Task: estimate the r2SCAN+D3(BJ) result for Mg$_{3}$P$_{2}$ [P$\bar{3}$m1, #164].
Answer: compression modulus 70 GPa

Experiment gives CuGaS2 (I-42d) a bulk modulus of 97 GPa.
Q: What does PET-MAD-S 1.6 (machine-learned potential) give for chalcopyrite CuGaS$_{2}$?
A: The compression modulus is 78 GPa.

Q: What does PET-MAD-S 1.6 (machine-learned potential) give for In2GaAlSb4 [Pmm2]?
A: The compression modulus is 45 GPa.

Q: What does PET-OMat-S (machine-learned potential) give for NiPdSi$_{4}$ [R$\bar{3}$m, #166] (remark: doubtful: it relaxed to a cell whose proportions differ from the given one's by over 8%)?
A: The compression modulus is 132 GPa.

Task: estimate the SevenNet-l3i5 (machine-learned potential) result for GaGeV [Fdd2, #43].
Answer: compression modulus 152 GPa

Q: What does MACE-MPA-0 (machine-learned potential) give for Mn$_{2}$Ni$_{5}$Pt [Cmmm, #65]?
A: The compression modulus is 192 GPa.

Task: estimate the MACE-MPA-0 (machine-learned potential) result for Si5C4Ge [I-4m2].
Answer: compression modulus 170 GPa

Q: What does SevenNet-0 (machine-learned potential) give for MgNiO$_{2}$ [P3m1, #156]?
A: The compression modulus is 155 GPa.

Experiment gives BaTe (Fm-3m) a bulk modulus of 34.1 GPa (298 K, isothermal).
Task: estimate the DFT-LDA result for rock-salt BaTe [Fm-3m].
Answer: compression modulus 37 GPa

Q: What does PET-MAD-S 1.6 (machine-learned potential) give for GaAl2SbAs2 [P3m1]?
A: The compression modulus is 60 GPa.

Q: What does PET-MAD-S 1.6+D3(BJ) (machine-learned potential) give for GaIn$_{5}$P$_{2}$Sb$_{4}$ [Cm, #8]?
A: The compression modulus is 51 GPa.

In the lab, GaP (zincblende, F-43m) shows a bulk modulus of 88.7 GPa.
Q: What does GGA-PBEsol give for wurtzite GaP [P6$_{3}$mc, #186]?
A: The compression modulus is 85 GPa.